Calculated properties

We ran DFT-r2SCAN on Co₃ZrB₂ [P6/mmm, #191] (uniaxial strain ∥ [11-20]: +2%) (remark: without LO-TO splitting) and found that its highest-frequency Γ mode without LO–TO splitting is 661 cm-1.
When PdFe₃Li₃O₈ [R-3m, #166] is calculated with PET-OMat-S (machine-learned potential) (remark: without LO-TO splitting), the highest-frequency Γ mode without LO–TO splitting is 561 cm-1.
We ran PET-OMat-S (machine-learned potential) on Al₂NiRu [P4/mmm, #123] (uniaxial strain ∥ [100]: -1.5%) (remark: without LO-TO splitting) and found that its highest-frequency Γ mode without LO–TO splitting is 376 cm-1.
When rock salt InAs [Fm-3m, #225] ((111) plane strained biaxially by +0.8%) is calculated with GFN1-xTB (tight binding) (remark: without LO-TO splitting), the highest-frequency Γ mode without LO–TO splitting is 211 cm-1. Measurements on unstrained InAs (zinc blende, F-43m) find a highest zone-centre phonon of 217.3 cm⁻¹ (300 K, Raman).
When 1T-NbTe₂ [P-3m1, #164] is calculated with rev-vdW-DF2 (remark: without LO-TO splitting), the highest-frequency Γ mode without LO–TO splitting is 251 cm-1. Experiment gives NbTe2 (monoclinic distorted 1T, C2/m) a highest zone-centre phonon of 254.1 cm⁻¹ (Raman spectroscopy).
We ran DFT-PBEsol on AlIn₂SbAs₂ [Imm2, #44] (remark: without LO-TO splitting) and found that its highest-frequency Γ mode without LO–TO splitting is 336 cm-1.
We ran DFT-PBE on willemite-II Si₃N₄ (remark: without LO-TO splitting) and found that its highest-frequency Γ mode without LO–TO splitting is 906 cm-1. In the lab, Si3N4 (P63/m) shows a highest zone-centre phonon of 1047 cm⁻¹ (Raman).
We ran DFT-PBE on WSnS₅ [I4mm, #107] (remark: without LO-TO splitting) and found that its highest-frequency Γ mode without LO–TO splitting is 534 cm-1.
We ran PET-OMat-S (machine-learned potential) on Al₄NiCoIr₂ [P4/mmm, #123] (remark: without LO-TO splitting) and found that its highest-frequency Γ mode without LO–TO splitting is 449 cm-1.
When fluorite-type CoSi₂ [Fm-3m, #225] is calculated with DFT (LDA) (remark: without LO-TO splitting), the highest-frequency Γ mode without LO–TO splitting is 348 cm-1.
We ran SevenNet-l3i5 (machine-learned potential) on ScVSi2S2 [P4mm] (remark: without LO-TO splitting) and found that its highest-frequency Γ mode without LO–TO splitting is 331 cm-1.
We ran DFT-PBEsol on NbZrCN [P4/mmm, #123] (-1.5% [001] uniaxial strain, lateral dimensions fixed) (remark: without LO-TO splitting) and found that its highest-frequency Γ mode without LO–TO splitting is 594 cm-1.
When cubic CdTe [F-43m, #216] ((111) plane strained biaxially by +1%) is calculated with PET-MAD-S 1.6+D3(BJ) (machine-learned potential) (remark: without LO-TO splitting), the highest-frequency Γ mode without LO–TO splitting is 136 cm-1. When unstrained CdTe (F-43m) is measured, the highest zone-centre phonon is 141 cm⁻¹ (Raman scattering).
We ran DFT-PBE on SnCs₂I₆ [Fm-3m, #225] (remark: without LO-TO splitting) and found that its highest-frequency Γ mode without LO–TO splitting is 150 cm-1.
When WSnO₅ [Pmn2₁, #31] is calculated with DFT-PBEsol (remark: without LO-TO splitting), the highest-frequency Γ mode without LO–TO splitting is 970 cm-1.
We ran DFT-r2SCAN on Pb₆Se₅Te [P-6m2, #187] (remark: without LO-TO splitting) and found that its highest-frequency Γ mode without LO–TO splitting is 149 cm-1.